DFT results

[OFR2] B2 AuTm: a = 3.496 angstrom; vs lab value: a = 3.516 Å (CsCl type, 298 K)
[HSE06] Cr3Ir (Pm-3n): a = 4.867 angstrom; vs lab value: a = 4.678 Å (A15)
[optB88-vdW] tetragonal Na3PS4 (P-421c): a = 6.924 angstrom, lattice constant c = 7.069 angstrom; vs lab value: a = 6.959, c = 7.083 Å (300 K, diffraction)
[SCAN] UB4 (P4/mbm): a = 7.002 angstrom, lattice constant c = 3.951 angstrom; vs lab value: a = 7.075, c = 3.979 Å (UB4 type, X-ray diffraction)
[BLYP] Co2VGa (Fm-3m): a = 5.841 angstrom; vs lab value: a = 5.786 Å (298 K)
[PBE] BaV2O5(SeO3) (Pnma): a = 14.268 angstrom, unit-cell edge length b = 5.419 angstrom, lattice constant c = 9.276 angstrom; vs lab value: a = 13.929, b = 5.379, c = 8.985 Å (296 K, diffraction, on the paper's own axes)
[optB88-vdW] Ag2NbP2S8 (Pnma, #62): a = 12.236 angstrom, unit-cell edge length b = 26.851 angstrom, lattice constant c = 6.815 angstrom; vs lab value: a = 12.219, b = 26.372, c = 6.752 Å (diffraction, on the paper's own axes)
[MS2] potassium triniobate (Cmcm, #63): a = 3.796 angstrom, unit-cell edge length b = 21.389 angstrom, lattice constant c = 8.952 angstrom; vs lab value: a = 3.799, b = 21.16, c = 8.903 Å (diffraction, on the paper's own axes)
[r2SCAN+D4] orthorhombic barium orthosilicate (Pnma, #62): a = 7.505 angstrom, unit-cell edge length b = 5.782 angstrom, lattice constant c = 10.221 angstrom; vs lab value: a = 7.507, b = 5.811, c = 10.22 Å (powder XRD, on the paper's own axes)
[r2SCAN] phenacite (beryllium silicate): a = 12.476 angstrom, lattice constant c = 8.250 angstrom; vs lab value: a = 12.47, c = 8.25 Å (diffraction)
[r2SCAN+D4] sodium lutetium sulfide (R-3m, #166): a = 3.875 angstrom, lattice constant c = 19.715 angstrom; vs lab value: a = 3.891, c = 19.85 Å (300 K, diffraction)
[AM05] CGeTi2 MAX phase: a = 3.048 angstrom, lattice constant c = 12.881 angstrom; vs lab value: a = 3.079, c = 12.93 Å (H-phase, X-ray diffraction)